Computed values

At the hybrid DFT (HSE06) level, Co2MoSi3 (space group P-4m2) shows a shear modulus (VRH average) of 114.4 GPa, a Hill-averaged Young's modulus of 292.1 GPa, an elastic stiffness coefficient c11 of 394.4 GPa, an elastic stiffness coefficient c12 of 108.2 GPa, an elastic stiffness coefficient c13 of 145.2 GPa and an elastic stiffness coefficient c33 of 375.7 GPa. According to r2SCAN+SOC, Tl2MgGeS4 (space group I-42m) has a formation energy from the elements of -0.76 eV per atom. At the MS-PBEl level, RhCu (space group Pm-3m) shows a formation energy from the elements of 0.16 eV per atom. According to DFT (r2SCAN), ordered Sc0.8Ga0.2N (space group Immm) (remark: without LO-TO splitting) has a maximum zone-center phonon frequency (no LO-TO splitting) of 677 cm⁻¹. At the DFT (r2SCAN) level, InScCu2O2Te2 (space group P4mm) (under 5 GPa pressure) shows a dilatation ΔV/V of -6.535 %. According to r2SCAN+SOC, La2AsTe (space group R-3m) has a N(E) within ~0.2 eV of EF of 0.440 states/eV per atom and an average Fermi velocity of 5.395 10⁵ m/s. According to hybrid DFT (HSE06), SnPtS4 (space group P2/m) has a theoretical energy band gap of 0.50 eV. According to DFT (PBEsol), Cd3Mg3S4Te2 (space group P3m1) has a formation energy from the elements of -0.82 eV per atom. According to DFT-LDA, SrCd5 (space group P6/mmm) has a N(E) within ~0.2 eV of EF of 0.389 states/eV per atom. At the r2SCAN+D3(BJ)-ATM level, MgY2ZrN4 (space group I-42m) shows a frequency of the lowest Γ-point optical mode (negative values denote imaginary frequencies) of 176.1 cm⁻¹, an average high-frequency dielectric constant of 5.872, a polarization-averaged long-wavelength refractive index of 2.423 and a birefringence (ne − no) of 0.051. According to vdW-DF3-opt1, AgGa (space group P-6m2) has a volume per atom of 16.9 Å³/atom. Experimentally, AgGa (Pm-3m) has a volume of 15.94 Å³/atom (diffraction). At the DFT (PBEsol) level, Mg2TiSnO6 (space group R3) shows an average high-frequency dielectric constant of 4.432, a polarization-averaged long-wavelength refractive index of 2.105 and a birefringence (ne − no) of -0.214. According to PET-OMAD-S (machine-learned potential), BaAgP (space group P-6m2) has a K0 of 52 GPa. According to DFT (r2SCAN), Mg6SSe2Te3 (space group Pm) (-2.4% biaxial strain in the (100) plane) has a lattice parameter a of 7.717 Å, a lattice parameter b of 4.253 Å, a unit-cell edge length c of 10.38 Å, a crystal density of 3.504 g/cm³, a nearest-neighbor distance averaged over all atoms of 2.577 Å and a shortest bond length from S to its first coordination sphere of 2.457 Å. At the PET-OMat-S (machine-learned potential) level, Cd3ZnSe4 (space group Amm2) (remark: without LO-TO splitting) shows a maximum zone-center phonon frequency (no LO-TO splitting) of 183 cm⁻¹. According to PET-OMat-S (machine-learned potential), CsKPdH2 (space group R3m) has a shear modulus (VRH average) of 4.06 GPa, a Hill-averaged Young's modulus of 10.87 GPa, an elastic stiffness coefficient c11 of 15.93 GPa, an elastic stiffness coefficient c12 of 9.64 GPa, an elastic stiffness coefficient c13 of 7.47 GPa and an elastic stiffness coefficient c33 of 21.05 GPa. According to hybrid DFT (HSE06), K4H2O2BrCl (space group Pm) has a theoretical energy band gap of 5.29 eV. At the MGGAC level, AuCu2SbS4 (space group I-42m) (+1% uniaxial deformation along [001]) shows a N(E) within ~0.2 eV of EF of 0.041 states/eV per atom. At the mTASK level, ordered Bi2S0.5Se0.5Te2 (space group Cm) shows a reciprocal of the direction-averaged inverse hole effective mass of 0.298 mₑ. According to DFT (PBEsol), Mg2Au3Sb (space group P-3m1) has a N(E) within ~0.2 eV of EF of 0.300 states/eV per atom, a polarization-averaged intraband plasma energy of 6.207 eV, an ωp (basal plane) of 5.916 eV, a bare c-axis plasma frequency ωp,c of 6.750 eV, a directionally averaged resistivity–mean free path product of 12.63 10⁻¹⁶ Ω m² and a basal-plane ρλ of 13.24 10⁻¹⁶ Ω m². According to DFT-LDA, Cu2AlGaTe4 (space group I-4) (remark: without LO-TO splitting) has a maximum zone-center phonon frequency (no LO-TO splitting) of 308 cm⁻¹. At the DFT (PBEsol) level, ZrPtGa (space group P6_3/mmc) (+1.5% [11-20] uniaxial strain, lateral dimensions fixed) shows a N(E) within ~0.2 eV of EF of 0.538 states/eV per atom, an E_strained − E_unstrained of 3.678 meV atom⁻¹ and a uniaxial stress (tension positive) of 4.436 GPa. At the r2SCAN0 level, NaTlS (space group P3m1) shows a volume per atom of 26.9 Å³/atom. According to hybrid DFT (HSE06), ordered MgS0.2Se0.8 (space group I4/mmm) has a theoretical energy band gap of 2.84 eV.